* zinc-blende ZnS (space group F-43m), +2% uniaxial strain along [001]: DFT-PBEsol E_strained − E_unstrained 1.360 meV/atom, uniaxial normal stress (compression negative) 1.214 GPa
* intermetallic CuAg₃In (space group #8): DFT-PBEsol ΔHf 0.00 eV per atom
* BaTl₂S₂Se₂ (space group #66): AM05 (remark: doubtful: it includes the strain energy of another functional's geometry) ΔHf -0.72 eV per atom
* MgZn₄S₂Se₃ (space group #160): DFT-r2SCAN cell parameter a 3.967 angstrom, unit cell dimension c 48.63 angstrom, mass per unit volume 4.411 g cm⁻³, average nearest-neighbor distance 2.399 angstrom
* intermetallic EuAg₅ (space group #216): DFT-r2SCAN mean atomic volume 20.3 Å³ per atom; vs observed: EuAg5 (P6/mmm): volume = 21.17 Å³/atom (diffraction)
* intermetallic CrAl₄ (space group #229): AM05 (remark: without LO-TO splitting) highest phonon wavenumber at q = 0 (without LO–TO splitting) 431 cm⁻¹
* intermetallic HgCu₄ (space group #87), +2% uniaxial strain along [110]: DFT-r2SCAN (remark: without LO-TO splitting) highest phonon wavenumber at q = 0 (without LO–TO splitting) 195 cm⁻¹
* KBa₂SbO₅ (space group #71): DFT-r2SCAN mean atomic volume 17.5 Å³ per atom